First-principles data

According to DFT-r2SCAN, ZnSnN2 [R3m, No. 160] has a volume per atom of 13.6 Å^3/atom.
According to DFT-r2SCAN, LiPt3B [P6/mmm, No. 191] has a volume per atom of 14.3 Å^3/atom. Experimentally, LiPt3B (P-62m) has a volume of 13.63 Å³/atom (diffraction).
According to DFT-PBE, La2ScAlO6 [P4/mmm, No. 123] (at 4 GPa) has a volume per atom of 12.0 Å^3/atom.
According to DFT-PBE, cubic CsPbBr3 has a volume per atom of 43.4 Å^3/atom. In experiments on it, the volume is 40.45 Å³/atom (diffraction).
According to rigid-ion Morse (force field), Sr3ZrTi2O9 [P4/mmm, No. 123] has a volume per atom of 12.9 Å^3/atom.
At the SevenNet-l3i5 (machine-learned potential) level, Hf2NbVN4 [C2/m, No. 12] shows a volume per atom of 10.8 Å^3/atom.
At the PET-OMat-S (machine-learned potential) level, ZrNiGeSi [Pmn21] shows a volume per atom of 15.6 Å^3/atom.
At the PET-MAD-S 1.6 (machine-learned potential) level, Zn2Sn2P3As [C2, No. 5] shows a volume per atom of 23.3 Å^3/atom.
According to DFT-PBEsol, Sr2HfTiO6 [P4/mmm, No. 123] (+1.5% uniaxial strain along [100]) has a volume per atom of 12.9 Å^3/atom.
At the DFT-PBE level, Al2B2N3Sb [Amm2] (at 16 GPa) shows a volume per atom of 11.1 Å^3/atom.
According to PW91, LaSb5O12 [R-3m, No. 166] has a volume per atom of 14.7 Å^3/atom. In experiments on it, the volume is 13.96 Å³/atom (293 K, diffraction).
According to PET-OMAD-S+D3(BJ) (machine-learned potential), Ag2CO3 [P63/mmc] has a volume per atom of 12.9 Å^3/atom. In the lab, Ag2CO3 (P21/m) shows a volume of 12.57 Å³/atom (diffraction).
At the DFT-r2SCAN level, Ti3NbSi8 [Cm, No. 8] shows a volume per atom of 14.3 Å^3/atom.
According to DFT-PBEsol, LiFeNb2O6 [Pmm2, No. 25] (at 8 GPa) has a volume per atom of 10.6 Å^3/atom.
At the SevenNet-0 (machine-learned potential) level, cubic BaCl2 [Fm-3m, No. 225] shows a volume per atom of 33.9 Å^3/atom. In the lab, it shows a volume of 32.95 Å³/atom (diffraction).
At the DFT-PBEsol level, Hf4AuMgAl6 [C2/m, No. 12] shows a volume per atom of 17.4 Å^3/atom.
At the DFT-PBEsol level, PtS [P42/mmc] (+3% biaxial strain in the (100) plane) shows a volume per atom of 18.9 Å^3/atom. Experimentally, unstrained PtS (P42/mmc) has a volume of 18.36 Å³/atom (diffraction).
At the DFT-PBEsol level, PbZnSSe [P3m1, No. 156] shows a volume per atom of 26.8 Å^3/atom.
At the revPBE+D3(BJ) level, Mg3CdSe4 [P-43m, No. 215] shows a volume per atom of 26.4 Å^3/atom.
According to DFT (LDA), SiGe5P8 [Pm] has a volume per atom of 22.0 Å^3/atom.
At the DFT-PBEsol level, HgZrCO [P3m1] shows a volume per atom of 17.0 Å^3/atom.
According to PET-OMat-S (machine-learned potential), In4Al2As3Sb3 [P3m1, No. 156] (+0.8% uniaxial strain along [11-20]) has a volume per atom of 31.0 Å^3/atom.
According to DFT-PBEsol, MnSiN2 [Pna21, No. 33] has a volume per atom of 10.4 Å^3/atom. In experiments on it, the volume is 10.83 Å³/atom (diffraction).
At the LAK level, NaLaZr2O6 [I-42m, No. 121] shows a volume per atom of 13.9 Å^3/atom.
According to PBE+U, Sr3CdMn4O8 [Pmmm, No. 47] has a volume per atom of 14.3 Å^3/atom.
At the DFT-PBE level, ScTe [Fm-3m, No. 225] shows a volume per atom of 25.6 Å^3/atom. As measured, ScTe (P63/mmc) has a volume of 24.71 Å³/atom (293 K, diffraction).
At the PBE+U level, Li3Fe4ZnO8 [P-1, No. 2] shows a volume per atom of 9.6 Å^3/atom.
At the rev-vdW-DF2 level, WMoSe2Te2 [P3m1, No. 156] (-2% biaxial strain in the (0001) plane) shows a volume per atom of 22.2 Å^3/atom.
According to DFT-r2SCAN, Cu2ZnSnS3Se [P1, No. 1] (P1 order with 50% unlike pairs) has a volume per atom of 20.6 Å^3/atom.
According to DFT-PBE, monoclinic ZrO2 [P21/c, No. 14] has a volume per atom of 12.0 Å^3/atom. In the lab, ZrO2 (P21/c) shows a volume of 11.72 Å³/atom (diffraction).
At the PBE+U level, Na4Eu2GeAs4 [Cc, No. 9] shows a volume per atom of 27.3 Å^3/atom.
According to DFT-r2SCAN, OsNi2Si [Fm-3m] has a volume per atom of 11.7 Å^3/atom.